Simulation summary

crystal; symmetry; case; theory; remark; result; expt.
FeGaO3; R32, #155; +2.4% biaxial strain in the (11-20) plane, other dimensions held; PBE; not the ground state; "largest atomic spin magnetic moment 4.031 μ_B; total energy per atom referenced to zero strain 14.23 meV/atom; mean in-plane stress σ∥ (positive = tensile) 8.967 GPa"; unstrained FeGaO3 (Pna21): ordered moment = 4.5 μB (for Fe, Fe2 site)
Ni3Co3GeSi2; Pm, #6; on the lattice of Pd3Ni3GeSi2; PBEsol; -; total magnetic moment per atom 0.29 μB/atom; -
matlockite-type PbFBr; -; -; HSE06@PBE; -; calculated band-gap energy 3.43 eV; -
InCuBr4; P3m1, #156; -; LDA; -; E_form -0.70 eV per atom; -
TiMoN2; P-3m1; -; MACE-MPA-0 (machine-learned potential); -; lowest optical-branch frequency at the BZ center (negative for an imaginary mode) 168.6 cm-1; -
ordered In0.25Ga0.75Te; P3m1, #156; -1.6% biaxial strain in the (0001) plane; PBE+D3(BJ); -; "mh* (harmonic average over directions) 0.158 mₑ; total energy per atom referenced to zero strain 4.234 meV/atom; mean in-plane stress σ∥ (positive = tensile) -1.342 GPa"; -
TiNiSb; F-43m, #216; on the lattice of NiMnSb; LDA; -; "DOS near EF (about ±0.2 eV) 0.989 states/eV per atom; mean carrier speed at the Fermi energy 2.669 10⁵ m/s; largest atomic spin magnetic moment 0.000 μ_B"; -
ilmenite TiMgO3; -; -1% biaxial strain in the (0001) plane; PBE; -; "unit cell dimension a 5.045 Å; length of lattice vector c 14.11 Å; D_calc 3.849 g/cm^3; mean distance to the closest neighbouring atom 1.904 Å; shortest Ti nearest-neighbour distance 1.868 Å; maximum first-shell bond length around titanium 1.868 Å"; "unstrained TiMgO3 (geikielite, rhombohedral, R-3): density = 3.896 g/cm³ (X-ray); unstrained TiMgO3 (ilmenite-type rhombohedral, R-3): a = 5.055, c = 13.894 Å (powder XRD)"
Cu2CoTi; P4mm, #99; -; PBE; -; DOS at EF 0.470 states/eV per atom; -
Mn2PBr; Cm, #8; -1% uniaxial strain along [100]; PBEsol; -; total magnetic moment per atom 0.00 μB/atom; -
O3-CrNaO2; R-3m, #166; -; MACE-MPA-0 (machine-learned potential); not the ground state; lowest optical-branch frequency at the BZ center (negative for an imaginary mode) 172.3 cm-1; -
Bi2AuAgK4; C2/m, #12; +0.5% biaxial strain in the (100) plane; PBE+D3(BJ); -; mean atomic volume 34.4 Å³ per atom; -
2H-Si0.5Ge0.5; -; -; PBE0@PBE; -; calculated direct band gap 1.663 eV; -
CdGe2Br6; P-3m1, #164; -; HSE06; -; calculated direct band gap 3.040 eV; -
ZrCdY2O6; P21/c, #14; -; PBE; -; "shortest Cd nearest-neighbour distance 2.213 Å; maximum first-shell bond length around cadmium 2.218 Å"; -
GeBi2Te4; -; 2D sheet, +2% biaxial strain in its plane; optB88-vdW; doubtful; ionization potential 4.96 eV; -
BaLaAlO4; I4mm; -; PBEsol; -; "lowest optical-branch frequency at the BZ center (negative for an imaginary mode) 102.9 cm-1; average ε∞ 4.608; isotropically averaged refractive index n(λ → ∞) 2.147; ne − no 0.027"; -
HgTe; F-43m, #216; -; r2SCAN; -; mean atomic volume 35.6 Å³ per atom; volume = 34.01 Å³/atom (diffraction)
MnSb; P63/mmc; -; LDA; -; total magnetic moment per atom 1.30 μB/atom; saturation moment per atom = 1.75 μB (0 K)
MoHfN2; P3m1, #156; -; MACE-MPA-0 (machine-learned potential); -; E_form -0.86 eV per atom; -
Co2Mg; P63/mmc, #194; spins ferromagnetic; rSCAN; -; total magnetic moment per atom 1.03 μB/atom; -
ordered HgS0.5Te0.5; P3m1, #156; -; PBEsol; -; "elastic stiffness coefficient c44 10.82 GPa; ν_VRH 0.378; longitudinal wave velocity of the polycrystalline aggregate 2.880 km/s; transverse wave speed cT in a polycrystalline solid 1.276 km/s; Debye temperature ΘD from the average sound velocity 138.0 K"; -
B2 ScRu; Pm-3m; -3.6% uniaxial strain along [001]; PBE; without LO-TO splitting; highest Γ-point phonon frequency 217 cm-1; -
Al2NCl; P3m1, #156; at 8 GPa; r2SCAN; doubtful; DOS near EF (about ±0.4 eV) 0.148 states/eV per atom; -
Sr2NCl; R-3m, #166; +2% biaxial strain in the (0001) plane; HSE06@PBE; -; calculated direct band gap 3.009 eV; -
GeSiO4; P2; -; PBEsol; -; calculated direct band gap 4.131 eV; -
ordered FeAs0.5Sb0.5; Amm2, #38; -; PET-OMat-S (machine-learned potential); -; mean atomic volume 15.8 Å³ per atom; -
PdSb2; Pa-3, #205; -; LDA; -; "D_calc 8.802 g/cm^3; mean distance to the closest neighbouring atom 2.655 Å; unit cell dimension a 6.416 Å; mean distance d_avg of the 6 nearest atoms from the Pd site 2.655 Å"; density = 8.625 g/cm³ (pyrite, 298 K), a = 6.458 Å (diffraction)
Co5Ru; P2/m, #10; +1% uniaxial strain along [010]; revPBE; -; "DOS near EF (about ±0.2 eV) 1.352 states/eV per atom; electron spin polarization in an energy window around EF -46.40 %; largest atomic spin magnetic moment 1.834 μ_B"; -
Sn2CdPb3Se6; Cmmm, #65; -; SevenNet-0 (machine-learned potential); -; E_form -0.51 eV per atom; -
Mg2ZnO3; P-3m1; +1% biaxial strain in the (11-20) plane, other dimensions held; HSE06@PBE; -; calculated band-gap energy 4.77 eV; -
SrCaAsI; Pmm2; +1% biaxial strain in the (001) plane, other dimensions held; optB88-vdW; -; effective mass of electrons 0.27 mₑ; -